Calculated properties

With WC, we obtain for ZrGeSi4N8 (space group R3m) a calculated Eg (direct) of 1.262 eV.
Calculations on ordered Sc0.5In0.5N (space group P4/mmm) with DFT (PBEsol) yield a calculated Eg (direct) of 0.953 eV.
Experiment gives SnO2 (P42/mnm) an optical gap of 3.63 eV (powder, diffuse reflectance). Calculations on SnO2 (space group P42/nmc) with r2SCAN+rVV10 yield a calculated Eg (direct) of 1.667 eV.
Experimentally, Y2O3 (cubic, Ia-3) has a band gap of 5.6 eV. Calculations on A-type Y2O3 with GW (G₀W₀@PBE) yield a calculated Eg (direct) of 5.789 eV.